| Compound | Symmetry | System | measured | Method | Remark | Mean atomic volume [Å³ per atom] |
|---|---|---|---|---|---|---|
| ordered Mg₀.₇₅Cd₀.₂₅F₂ | Cmmm | - | - | GGA-PBEsol | - | 12 |
| AgAu₂Sb | P6̄m2 | - | - | SevenNet-l3i5 (machine-learned potential) | - | 20 |
| MnVN | I4₁md | +1.5% uniaxial strain along [100] | - | GGA-PBE | doubtful | 10 |
| ZrHf₂S₆ | C2/m | - | - | PBE+D3(BJ) | - | 22 |
| ordered Ge₀.₅Si₂.₅N₄ | Pm | +0.75% biaxial strain in the (001) plane | - | GFN1-xTB (tight binding) | - | 12 |
| ZrSiC₂ | P6₃mc | - | - | MACE-MPA-0 (machine-learned potential) | - | 14 |
| Hf₂SnBaO₆ | P4/mmm | at 2 GPa | - | PET-OMat-S (machine-learned potential) | - | 14 |
| NbNBr | Pmn2₁ | +0.5% uniaxial strain along [100] | - | rev-vdW-DF2 | - | 21 |
| Pd3AgSn | R3m | - | - | GGA-PBEsol | - | 17 |
| NaBi | P4/mmm | at 1.5 GPa | - | r²SCAN | - | 27 |
| Al | Fm-3m | - | volume = 16.41 Å³/atom (diffraction) | EAM (force field) | - | 17 |
| HfLi₈O₆ | R3̄ | - | - | GGA-PBEsol | - | 9 |
| B₂NP | P3m1 | - | - | GGA-PBEsol | - | 9 |
| PbRe₆GeC₂ | P4/mmm | - | - | GGA-PBEsol | - | 14 |
| GaAl3N4 | P-43m | +0.8% biaxial strain in the (001) plane | - | PET-OMat-S (machine-learned potential) | - | 11 |
| PbSnSi₂Ge₄ | Fmm2 | -3% biaxial strain in the (001) plane | - | GFN1-xTB (tight binding) | - | 26 |
| PtSnHf₂S₈ | P2/m | - | - | PBE+D3(BJ) | - | 21 |
| Sn₂Ir | Fm3̄m | - | volume = 21.22 Å³/atom (diffraction) | SCAN | - | 21 |
| trigonal potassium fluorogermanate | - | -0.5% uniaxial strain along [0001] | unstrained K2GeF6 (P-3m1): volume = 14.13 Å³/atom (diffraction) | r²SCAN | - | 14 |
| BAs | P63/mmc | +1.5% uniaxial strain along [11-20] | unstrained BAs (F-43m): volume = 13.63 Å³/atom (diffraction) | vdW-DF | - | 21 |
| diberyllium carbide | Fm3̄m | - | volume = 6.77 Å³/atom (diffraction) | AM05 | - | 7 |
| Sn₃SSeTe | I4mm | -1% biaxial strain in the (100) plane | - | CHGNet 0.3.0 (machine-learned potential) | - | 29 |
| NbZr2O6 | P-3m1 | +3.6% biaxial strain in the (0001) plane | - | r²SCAN | - | 11 |
| AgCoMn₂Sb₂ | R3m | -2% uniaxial strain along [11-20] | - | MACE-MPA-0 (machine-learned potential) | - | 19 |
| AlBN₂ | P3̄m1 | - | - | rev-vdW-DF2 | - | 12 |
| Ge₂Si | C2/m | at 2 GPa | - | GFN1-xTB (tight binding) | - | 23 |
| Al₂InAsSb₂ | P3m1 | - | - | GGA-PBE | - | 30 |
| Sn₃Cu₂Ni₆Pd | P3̄m1 | at 6 GPa | - | r²SCAN | - | 13 |
| β-copper(I) aluminate | - | +1% biaxial strain in the (010) plane | unstrained CuAlO2 (R-3m): volume = 10.04 Å³/atom (diffraction) | rigid-ion Morse (force field) | doubtful: it relaxed to a cell whose proportions differ from the given one's by over 8% | 9 |
| In3Al2P5 | I-4m2 | +1% biaxial strain in the (001) plane | - | PET-OMat-S (machine-learned potential) | - | 24 |
| lanthanum scandium oxide | P3m1 | - | LaScO3 (Pnma): volume = 13.31 Å³/atom (diffraction) | GGA-PBE | - | 14 |
| In2Ga2As3Sb | Pm | - | - | PET-MAD-S 1.6 (machine-learned potential) | - | 27 |